When AgCuAuSn in Pmmm is calculated with PET-OMat-S (machine-learned potential), the bulk modulus B is 89 GPa.

We ran DFT-PBEsol on Ni4AgGa in Cmmm (remark: without LO-TO splitting) and found that its top zone-centre optical mode is 260 cm-1.

We ran DFT-PBEsol on TiZrW2C4 in P2/m and found that its bulk modulus B is 318 GPa.

We ran DFT-HSE06 on Ca4Ni4Al in C2/m (+0.75% biaxial strain in the (010) plane) and found that its DOS within ~0.2 eV of E_F is 0.378 states/eV per atom, its total energy per atom referenced to zero strain is 0.728 meV atom⁻¹ and its average in-plane normal stress (+ tensile, − compressive) is 0.730 GPa.

We ran vdW-DF-C09 on Pd6CoAl2 in Fmmm and found that its total magnetic moment per atom is 0.23 μ_B/atom.

We ran DFT-HSE06 on BiF3 in P6_3/mmc (at 5 GPa) and found that its average volume per atom is 12.5 Å³ per atom. When BiF3 (Fm-3m) at ambient pressure is measured, the volume is 12.10 Å³/atom (295 K, diffraction).

We ran HISS on La4BiS7 in P-4m2 and found that its DOS within ~0.4 eV of E_F is 0.188 states/eV per atom.

We ran r²SCAN+D3(BJ) on Sr3Bi2Se4Te2 in R-3m (on the lattice of Sr3Bi2S4Te2) and found that its elastic constant C33 is 79.33 GPa, its elastic constant C44 is 44.06 GPa and its Poisson's ratio (Hill) is 0.274.

When Heusler NbCo2Al in Fm-3m (at 8 GPa) is calculated with PBEsol+DMFT, the maximum PM-phase persistent d-shell moment is 0.514 Bohr magnetons, the largest instantaneous d-electron local moment is 1.702 Bohr magnetons and the ratio of the quasiparticle effective mass to the band mass is 1.934.

We ran DFT-PBEsol on SiO2 in Cc (+3% shear strain between [010] and [001]) and found that its electron band mass is 0.56 m_0. Experimentally, SiO2 (amorphous) has an electron mass of 0.5 m_e (film, tunnelling effective mass, thermally grown thin oxide, Fowler-Nordheim tunnelling).

We ran r²SCAN+D3(BJ) on C2H3P in Cmc21 (at 1.5 GPa) (remark: without LO-TO splitting) and found that its top zone-centre optical mode is 3050 cm-1.

When Ga3Al5PAs7 in Pm is calculated with GFN1-xTB (tight binding), the average volume per atom is 22.4 Å³ per atom.